Li$_{5}$AuCu$_{4}$ (Cmmm) was studied in DFT (r2SCAN), where its lowest optical phonon at the zone centre (negative if imaginary) equals 53.71 cm⁻¹.

Ti$_{2}$S$_{3}$Te (P3m1) was studied in r2SCAN+rVV10, where its elastic constant C33 equals 39.03 GPa, its elastic constant C44 equals 5.98 GPa and its Poisson's ratio (Hill average) equals 0.275.

Within PET-MAD-S 1.6 (machine-learned potential), Zr$_{3}$NbV$_{4}$Ge$_{4}$ (I4mm) is found to have an energy of formation of -0.7 eV per atom.

Within DFT (r2SCAN), HfZrW$_{2}$Ge$_{2}$ (I4mm) is found to have a density of states within about 0.2 eV of the Fermi level of 0.426 states/eV per atom.

ScZnRhO$_{4}$ (Imma) (ε$_{biax}$ = +1.5% in the (100) plane, all other strains zero) was studied in DFT (r2SCAN) (remark: doubtful), where its mean electronic relative permittivity equals 5.427 and its long-wavelength refractive index (mean over directions) equals 2.329.

LiLa$_{2}$AuO$_{2}$Se$_{2}$ (P-4m2) was studied in DFT (PBEsol), where its computed smallest direct gap equals 1.218 eV.

Within MS0, silver zinc phosphate (AgZnPO$_{4}$) (I-4) ((001)-plane biaxial strain: +1.6%) is found to have an energy relative to the unstrained cell of 1.438 meV/atom and a mean in-plane stress, positive in tension of 1.065 GPa.

Within PET-MAD-S 1.6 (machine-learned potential), Ga$_{3}$B$_{2}$As$_{4}$Sb (Cm) is found to have a lowest optical phonon at the zone centre (negative if imaginary) of 70.13 cm⁻¹.

TiPd (Pmma) (fixed TiAg cell) was studied in DFT-LDA, where its density of states within about 0.2 eV of the Fermi level equals 1.332 states/eV per atom and its mean Fermi velocity equals 2.523 10⁵ m/s.

Within DFT-LDA, TaSiSb (P4/nmm) is found to have a density of states within about 0.2 eV of the Fermi level of 0.213 states/eV per atom.

L12 CoPt$_{3}$ (shear strain of +3.6% between the [110] and [001] directions) was studied in GAM, where its net moment equals 0.9 μB per atom. In the lab, unstrained Co0.25Pt0.75 (Pm-3m) shows a saturation moment per atom of 0.7 μB.

Within r2SCAN+SOC, SrLaAg2As2 (P-3m1) is found to have a volume of 24 Å³ per atom.

Within DFT (r2SCAN), Pb$_{3}$SSe$_{2}$ (P-3m1) (remark: doubtful) is found to have a mean electron mass of 0.15 electron masses.

Within MACE-MPA-0 (machine-learned potential), TiSn$_{3}$S$_{5}$Se$_{3}$ (R3m) (remark: without LO-TO splitting) is found to have a top optical phonon of 305 cm⁻¹.

Within DFT (PBEsol), WTiRuNi (Pmmm) is found to have a lowest optical phonon at the zone centre (negative if imaginary) of 122.5 cm⁻¹.

Within vdW-DF3-opt2, ZnCdHg2Te4 (P-42m) is found to have a volume of 34 Å³ per atom.